First-principles data

Within rVV10, monoclinic Ni2CuTe2S4 (space group Cm, #8) is found to have a mean density of states in a window of roughly ±0.4 eV centred on EF of 0.602 states/eV per atom. Within HSE06+D3(BJ), V_Sn^{0} in tetragonal CdSnS2 (space group P4/mmm, #123) (32-atom cell) is found to have a mean density of states in a window of roughly ±0.4 eV centred on EF of 0.168 states/eV per atom. Au_Cu in tetragonal Ag2CuSnSe4 (space group I-4, #82) (1 in 4) was studied in vdW-DF2 (remark: doubtful: it includes the strain energy of another functional's geometry), where its substitutional energy equals 0.67 eV. In the lab, undoped Bi2Te2Se (kawazulite, rhombohedral tetradymite-type, R-3m) shows a band gap of 0.3 eV (single crystal, 295 K, infrared reflectance with Kramers-Kronig analysis). C_Se in tetradymite-type Bi2Te2Se (space group R-3m, #166) (1 in 7) was studied in r2SCAN+D3(BJ), where its calculated maximum bandgap in the neighbourhood of the Fermi energy equals 0.548 eV and its calculated energy of the lowest unoccupied state relative to the highest occupied state equals 0.000 eV. Within r2SCAN+D3(BJ)-ATM, Cu_i^{0} in trigonal NbVI6 (space group P-31m, #162) (24-atom cell) (remark: doubtful) is found to have a total spin magnetic moment of the cell of 5 μ_B. Pd substituting for Al (site 2 of 2) in D022 TaAl3 (space group I4/mmm) (1 in 27) was studied in PBEsol (remark: doubtful), where its substitutional energy equals -0.51 eV. Na_Ge in half-Heusler TiPtGe (1 in 8) was studied in PBEsol (remark: doubtful), where its total spin magnetic moment of the cell equals 1.074 μ_B. V_Cu^{0} in cubic HfAuCu4 (space group F-43m, #216) (24-atom cell, from the pure elements) was studied in PBEsol, where its E_form equals 1.06 eV. Within optB88-vdW, the (11-20) surface of VCoSi (space group P63mc) (3.9 Å film) (remark: doubtful: it includes the strain energy of another functional's geometry) is found to have a surface energy per unit area of 2.41 J/m². In experiments on bulk Ta2O5 (Amm2), the band gap is 4.0 eV (powder, diffuse reflectance). Within HSEsol, the (001) B-Ta2O5 surface (space group C2/c, #15) (5.4 Å film) is found to have a calculated smallest direct gap of 4.248 eV. Within r²SCAN, orthorhombic HfZr2 (space group Cmcm, #63) is found to have a lattice constant a of 3.231 Å, a unit-cell edge length b of 16.78 Å, a c lattice constant of 5.105 Å, a volumetric mass density of 8.660 g/cm^3, a mean distance to the closest neighbouring atom of 3.159 Å and a minimum distance between any two atoms of 3.152 Å. Within MS1, a free-standing 2D crystal of orthorhombic Tl2O2ClBr (space group Pmm2, #25) (1 layer) (remark: doubtful: it includes the strain energy of another functional's geometry) is found to have a formation energy per atom of -0.64 eV/atom. Within HISS, the (100) orthorhombic MgZnTe2 surface (space group Pna2_1, #33) (11.4 Å film) is found to have a calculated bandgap energy of 3.29 eV. Within r²SCAN, a neutral As interstitial in MoAs (space group P3m1) (36-atom cell) is found to have a mean density of states in a window of roughly ±0.4 eV centred on EF of 0.445 states/eV per atom. Within PBEsol, tetragonal Ba4RhAu (space group P4/mmm, #123) is found to have a mean density of states in a window of roughly ±0.4 eV centred on EF of 0.673 states/eV per atom. Within SCAN+rVV10, V_Ni^{0} (next to 4 Al, 4 Cu and 6 Ni) in tetragonal Ni3CuAl2 (space group P4/mmm, #123) (24-atom cell, from the pure elements) (remark: doubtful: the cell isn't fully relaxed) is found to have an E_form of 1.25 eV. Within PBEsol, tetragonal LaZnAs2 (space group P4/nmm, #129) is found to have a formation energy per atom of -0.80 eV/atom. Within PBEsol+U+SOC, a film with its surfaces parallel to the (10-10) planes of GdPdSb (about 8 Å thick, with Pt for the outermost Pd) is found to have an electron work function of 4.28 eV. V_Ti^{0} in tetragonal TiNb2 (space group I4/mmm, #139) (27-atom cell) was studied in r²SCAN (remark: doubtful: the result may have an error that comes from the set-up or the analysis), where its average outward breathing displacement of the defect's nearest neighbours equals -0.070 Å. Within PBEsol, tetragonal Zr5TaGe4 (space group P4/m, #83) is found to have a mean density of states in a window of roughly ±0.4 eV centred on EF of 0.620 states/eV per atom. Within HSE06, rhombohedral Pt3B2 (space group R-3c, #167) (remark: doubtful: it includes the strain energy of another functional's geometry) is found to have a formation energy per atom of -0.33 eV/atom. Within r2SCAN+SOC, Ta_Ti in cubic TiNi2Sn (space group Fm-3m, #225) (1 in 8) is found to have a mean density of states in a window of roughly ±0.4 eV centred on EF of 0.578 states/eV per atom. Within HISS, the (11-20) surface of CdZn2S3 (space group R3m) (7.8 Å film) is found to have a calculated bandgap energy of 3.76 eV. RhPt2 (space group I41/amd) was studied in HSE06, where its calculated bandgap energy equals 0.00 eV. tetragonal CdZn4Te5 (space group I-4, #82) was studied in PET-OMat-S (machine-learned potential), where its formation energy per atom equals -0.47 eV/atom. Within DSH, a neutral I vacancy in Cd4AsSe2I (space group I-42m) (32-atom cell) is found to have a calculated maximum bandgap in the neighbourhood of the Fermi energy of 0.859 eV and a calculated energy of the lowest unoccupied state relative to the highest occupied state of 0.000 eV. Within r²SCAN, Ir_In in WZ InP (1 in 18) (remark: doubtful) is found to have a total spin magnetic moment of the cell of 0.500 μ_B and a highest spin magnetic moment among all atomic sites of 0.168 μ_B. Within BEEF-vdW, V_Zn^{0} in trigonal SrZn2P2 (space group P-3m1, #164) (30-atom cell, from the pure elements) is found to have an E_form of 2.36 eV. Within optB88-vdW, In_Si in hexagonal LaZnSi (space group P6_3/mmc, #194) (1 in 12) is found to have a mean density of states in a window of roughly ±0.4 eV centred on EF of 0.656 states/eV per atom. V_Cd^{0} (site 7 of 7) in rhombohedral Cd7S3SeTe3 (space group R3m, #160) (42-atom cell) was studied in r2SCAN+D3(BJ) (remark: doubtful: the moment doesn't fit the electron count, so bands are partly filled on this k-mesh), where its calculated maximum bandgap in the neighbourhood of the Fermi energy equals 0.820 eV and its calculated energy of the lowest unoccupied state relative to the highest occupied state equals 0.000 eV. Within PBEsol, the (010) orthorhombic Sc3P surface (space group Pnma, #62) (4.1 Å film) is found to have a mean density of states in a window of roughly ±0.2 eV centred on EF of 1.525 states/eV per atom. A neutral Te vacancy (next to 3 Ga) in AuGa5Te8 (space group P-42m) (28-atom cell, from the pure elements) was studied in PBEsol, where its E_form equals 1.90 eV.